| formula | symmetry | functional | remark | result | measured |
|---|---|---|---|---|---|
| MgAg2SiSe4 | I-4 | DFT (LDA) | - | me* 0.11 mₑ | - |
| BaBi2V2O9 | Cmc2_1 | PBE+U | - | net magnetic moment μ 0.00 μ_B/atom | - |
| NaCl-type ZnS | - | DFT-PBEsol | - | cell volume per atom 15.8 A^3/atom | ZnS (8-layer polytype, P63mc): volume 19.71 Å³/atom (diffraction) |
| C14 ZrMn2 | P6_3/mmc | TPSS | doubtful: it includes the strain energy of another functional's geometry | enthalpy of formation -0.19 eV atom⁻¹ | formation enthalpy -66.6 kJ/mol (high-temperature drop calorimetry) |